DFT results

r2SCAN predicts that C<sub>2</sub>N<sub>2</sub>S<sub>2</sub>Sr (C2/c) has a cell volume per atom of 19.2 Å^3/atom. When C2N2S2Sr (C2/c) is measured, the volume is 19.12 Å³/atom (diffraction).